PBEsol run on Ti2PbBaO6 (Pmm2, no. 25), -1.6% biaxial strain in the (010) plane finished: cell parameter a = 3.871 Å, b lattice parameter = 7.942 Å, unit-cell parameter c = 4.025 Å, density ρ = 7.196 g/cm3, mean nearest-neighbour distance = 2.047 Å, shortest Pb–neighbor distance in the first coordination shell = 2.529 Å
MACE-MPA-0 (machine-learned potential) run on ordered W0.5Mo0.5S1.5Se0.5, sheet finished: E_f = -0.79 eV per atom
PET-OMAD-S (machine-learned potential) run on Nb2AgLiO6 (R3, no. 146), +3.6% biaxial strain in the (0001) plane finished: atomic volume = 12.6 A^3/atom
PET-OMat-S (machine-learned potential) run on Mo2TiSi6 (C222, no. 21) finished: E_f = -0.50 eV per atom
PW91 run on PbHfBa2O6 (P4/mmm, no. 123) finished: harmonic average of the effective mass of holes over crystal directions = 1.838 m₀
PET-OMat-S (machine-learned potential) run on ordered Ga0.5Al0.5BN2 (Pm, no. 6) finished: Θ_D (elastic) = 888.6 K
r²SCAN run on SnSeTe, sheet, +3.6% biaxial strain in its plane (remark: without LO-TO splitting) finished: top zone-centre optical mode = 216 cm-1
LAK run on Mo3Nb3Al2C4 (P-3m1), -0.5% uniaxial strain along [11-20] finished: electronic density of states near the Fermi level (within about 0.4 eV) = 0.484 states/eV per atom, total energy per atom referenced to zero strain = 0.347 meV atom⁻¹, uniaxial stress (+ tensile, − compressive) = -1.642 GPa
WC run on PdHgO2 (Pmna, no. 53) (remark: doubtful: the gap is so narrow that the bands may be crossed or inverted) finished: calculated band gap = 0.10 eV
r²SCAN run on ordered HgSe0.5Te0.5 (Pmmm, no. 47) finished: density ρ = 9.665 g/cm3, mean nearest-neighbour distance = 2.963 Å, cell parameter a = 4.195 Å, b lattice parameter = 4.200 Å, unit-cell parameter c = 5.926 Å, average distance from the Hg site to its 6 nearest neighbors = 2.966 Å
SevenNet-0 (machine-learned potential) run on Ir3TiO8 (Cmmm, no. 65) finished: E_f = -1.32 eV per atom
r2SCAN+rVV10 run on SiO2 (P6422, no. 181), -0.8% biaxial strain in the (0001) plane finished: calculated lowest direct bandgap = 6.331 eV; vs experimental value: unstrained SiO2 (P42/mnm): optical gap 8.75 eV (single crystal, 290 K, optical absorption threshold)